## CrO₇P₂ (P2₁)
Boltzmann equation in the hybrid HSE06 results
remark: without scattering by spins
κL,max/κL,min at 300 K (HSE06, BTE): 1.75
HSE06 Boltzmann-transport lattice thermal conductivity κl along the poorest-conducting direction at 300 K: 3.60 W/mK
average lattice thermal conductivity at 300 K (HSE06): 4.69 W/mK

## IrMnO₄ (I4₁md)
Boltzmann equation in the hybrid HSE06 results
remark: without scattering by spins
κL,max/κL,min at 300 K (HSE06, BTE): 1.24
HSE06 Boltzmann-transport lattice thermal conductivity κl along the poorest-conducting direction at 300 K: 50.39 W/mK
average lattice thermal conductivity at 300 K (HSE06): 54.38 W/mK

## brownmillerite (C4AF)
Boltzmann equation in the hybrid HSE06 results
remark: without scattering by spins
κL,max/κL,min at 300 K (HSE06, BTE): 1.50
HSE06 Boltzmann-transport lattice thermal conductivity κl along the poorest-conducting direction at 300 K: 2.05 W/mK
average lattice thermal conductivity at 300 K (HSE06): 2.51 W/mK

## AlGeO₃ (P3̄1m)
Boltzmann equation in the hybrid HSE06 results
κL,max/κL,min at 300 K (HSE06, BTE): 1.50
lowest principal lattice thermal conductivity κ_lat at T = 300 K with the HSE06 hybrid functional: 33.78 W/mK
average fractional linewidth Γ/ω at T = 300 K from the HSE06 phonon BTE: 0.60 %
average κL at 300 K (HSE06, BTE): 44.95 W/mK

## NiSeO4 (Cmcm)
Boltzmann equation in the hybrid HSE06 results
remark: without scattering by spins
κL,max/κL,min at 300 K (HSE06, BTE): 1.44
HSE06 Boltzmann-transport lattice thermal conductivity κl along the poorest-conducting direction at 300 K: 6.54 W/mK
average lattice thermal conductivity at 300 K (HSE06): 7.99 W/mK

## stannite-type CZGS
Boltzmann equation in the hybrid HSE06 results
κL,max/κL,min at 300 K (HSE06, BTE): 1.13
HSE06 Boltzmann-transport lattice thermal conductivity κl along the poorest-conducting direction at 300 K: 7.38 W/mK
mean relative phonon linewidth at 300 K (HSE06): 2.9 %
average κL at 300 K (HSE06, BTE): 8.02 W/mK

## Hf₃Ni₃Sb₄ (I4̄3d)
Boltzmann equation in the hybrid HSE06 results
κL,max/κL,min at 300 K (HSE06, BTE): 1.00
HSE06 Boltzmann-transport lattice thermal conductivity κl along the poorest-conducting direction at 300 K: 3.13 W/mK
mean relative phonon linewidth at 300 K (HSE06): 0.9 %
average κL at 300 K (HSE06, BTE): 3.13 W/mK
observed: thermal conductivity = 2.7 W/(m K) (polycrystal, 295 K, measured total thermal conductivity)

## AlO₃V (R3̄)
Boltzmann equation in the hybrid HSE06 results
remark: without scattering by spins
κL,max/κL,min at 300 K (HSE06, BTE): 1.11
HSE06 Boltzmann-transport lattice thermal conductivity κl along the poorest-conducting direction at 300 K: 20.70 W/mK
average lattice thermal conductivity at 300 K (HSE06): 21.6 W/mK

## CdIn₄SSb₄ (R3m)
Boltzmann equation in the hybrid HSE06 results
remark: k-mesh untested
κL,max/κL,min at 300 K (HSE06, BTE): 1.10
HSE06 Boltzmann-transport lattice thermal conductivity κl along the poorest-conducting direction at 300 K: 3.42 W/mK
average lattice thermal conductivity at 300 K (HSE06): 3.6 W/mK

## CdO₈Zn₇ (P3m1)
Boltzmann equation in the hybrid HSE06 results
κL,max/κL,min at 300 K (HSE06, BTE): 1.06
HSE06 Boltzmann-transport lattice thermal conductivity κl along the poorest-conducting direction at 300 K: 18.95 W/mK
average fractional linewidth Γ/ω at T = 300 K from the HSE06 phonon BTE: 1.00 %
average lattice thermal conductivity at 300 K (HSE06): 19.3 W/mK

## MgZn4Te5 (P3m1)
Boltzmann equation in the hybrid HSE06 results
κL,max/κL,min at 300 K (HSE06, BTE): 1.57
HSE06 Boltzmann-transport lattice thermal conductivity κl along the poorest-conducting direction at 300 K: 7.40 W/mK
average fractional linewidth Γ/ω at T = 300 K from the HSE06 phonon BTE: 1.00 %
average lattice thermal conductivity at 300 K (HSE06): 10.2 W/mK

## CuV₂O₆ (copper(II) metavanadate) (P1̄)
Boltzmann equation in the hybrid HSE06 results
remark: without scattering by spins
κL,max/κL,min at 300 K (HSE06, BTE): 2.76
HSE06 Boltzmann-transport lattice thermal conductivity κl along the poorest-conducting direction at 300 K: 2.36 W/mK
average lattice thermal conductivity at 300 K (HSE06): 4.5 W/mK

## MnSe₄Zr₂ (C2/m)
Boltzmann equation in the hybrid HSE06 results
remark: without scattering by electrons or spins, k-mesh untested; metallic, and in good metals electrons carry most of the heat; the lattice part leaves out scattering by electrons, so may be too high
κL,max/κL,min at 300 K (HSE06, BTE): 1.67
HSE06 Boltzmann-transport lattice thermal conductivity κl along the poorest-conducting direction at 300 K: 1.55 W/mK
average lattice thermal conductivity at 300 K (HSE06): 1.94 W/mK

## MgHg4Te5 (I-4m2)
Boltzmann equation in the hybrid HSE06 results
remark: k-mesh untested
κL,max/κL,min at 300 K (HSE06, BTE): 1.31
HSE06 Boltzmann-transport lattice thermal conductivity κl along the poorest-conducting direction at 300 K: 0.87 W/mK
average lattice thermal conductivity at 300 K (HSE06): 1.05 W/mK

## SrVTeO6 (P312)
Boltzmann equation in the hybrid HSE06 results
remark: without scattering by spins
κL,max/κL,min at 300 K (HSE06, BTE): 1.55
HSE06 Boltzmann-transport lattice thermal conductivity κl along the poorest-conducting direction at 300 K: 2.53 W/mK
average lattice thermal conductivity at 300 K (HSE06): 3.45 W/mK

## HfO₄V (C2/m)
Boltzmann equation in the hybrid HSE06 results
remark: without scattering by spins
κL,max/κL,min at 300 K (HSE06, BTE): 1.90
HSE06 Boltzmann-transport lattice thermal conductivity κl along the poorest-conducting direction at 300 K: 5.10 W/mK
average lattice thermal conductivity at 300 K (HSE06): 7.3 W/mK

## CaFeO₂ (P4̄2₁m)
Boltzmann equation in the hybrid HSE06 results
remark: without scattering by spins
κL,max/κL,min at 300 K (HSE06, BTE): 1.58
HSE06 Boltzmann-transport lattice thermal conductivity κl along the poorest-conducting direction at 300 K: 5.92 W/mK
average lattice thermal conductivity at 300 K (HSE06): 8.2 W/mK

## Mg₂O₃V (P3̄m1)
Boltzmann equation in the hybrid HSE06 results
remark: without scattering by spins
κL,max/κL,min at 300 K (HSE06, BTE): 1.35
HSE06 Boltzmann-transport lattice thermal conductivity κl along the poorest-conducting direction at 300 K: 23.76 W/mK
average lattice thermal conductivity at 300 K (HSE06): 29.35 W/mK

## Ga₂O₄V (Imma)
Boltzmann equation in the hybrid HSE06 results
remark: without scattering by spins
κL,max/κL,min at 300 K (HSE06, BTE): 1.06
HSE06 Boltzmann-transport lattice thermal conductivity κl along the poorest-conducting direction at 300 K: 24.74 W/mK
average lattice thermal conductivity at 300 K (HSE06): 25.26 W/mK

## Li₈Nb₇O₂₄Ta (R3)
Boltzmann equation in the hybrid HSE06 results
κL,max/κL,min at 300 K (HSE06, BTE): 1.22
lowest principal lattice thermal conductivity κ_lat at T = 300 K with the HSE06 hybrid functional: 3.14 W/mK
average fractional linewidth Γ/ω at T = 300 K from the HSE06 phonon BTE: 3.40 %
average κL at 300 K (HSE06, BTE): 3.37 W/mK

## VSO4 (Cmcm)
Boltzmann equation in the hybrid HSE06 results
remark: without scattering by spins
κL,max/κL,min at 300 K (HSE06, BTE): 1.41
HSE06 Boltzmann-transport lattice thermal conductivity κl along the poorest-conducting direction at 300 K: 10.99 W/mK
average κL at 300 K (HSE06, BTE): 12.54 W/mK
orientation-averaged phonon thermal conductivity at 300 K for a crystallite size of 50 nm, calculated with the HSE06 hybrid functional: 7.2 W/mK

## FeTa₂O₆ (ferrous tantalate) (P4₂/mnm)
Boltzmann equation in the hybrid HSE06 results
remark: without scattering by spins
κL,max/κL,min at 300 K (HSE06, BTE): 1.21
HSE06 Boltzmann-transport lattice thermal conductivity κl along the poorest-conducting direction at 300 K: 5.13 W/mK
average lattice thermal conductivity at 300 K (HSE06): 5.84 W/mK

## CoGa₂O₄ (cobalt gallate) (Fd3̄m)
Boltzmann equation in the hybrid HSE06 results
remark: without scattering by spins
κL,max/κL,min at 300 K (HSE06, BTE): 1.00
HSE06 Boltzmann-transport lattice thermal conductivity κl along the poorest-conducting direction at 300 K: 24.71 W/mK
average lattice thermal conductivity at 300 K (HSE06): 24.71 W/mK
observed: thermal conductivity = 13.4 W/(m K) (spinel, single crystal, 298 K)

## GdS2 (P21/c)
Boltzmann equation in the hybrid HSE06 results
remark: without scattering by spins
κL,max/κL,min at 300 K (HSE06, BTE): 1.15
HSE06 Boltzmann-transport lattice thermal conductivity κl along the poorest-conducting direction at 300 K: 2.50 W/mK
average κL at 300 K (HSE06, BTE): 2.75 W/mK